First-principles data

orthorhombic BaHfS<sub>3</sub> (barium hafnium sulfide) (Pnma); r²SCAN; calculated E<sub>gap</sub> 1.2 eV
orthorhombic CuLiP<sub>2</sub>N<sub>4</sub> (P222<sub>1</sub>); HSE06; calculated E<sub>gap</sub> 3.3 eV
V5S6 (P-31c); HSE06; calculated E<sub>gap</sub> 0.5 eV
SbAs (P213); HSE06; calculated E<sub>gap</sub> 0.8 eV [observed: SbAs (R3m): band gap 0 eV (metallic, no gap)]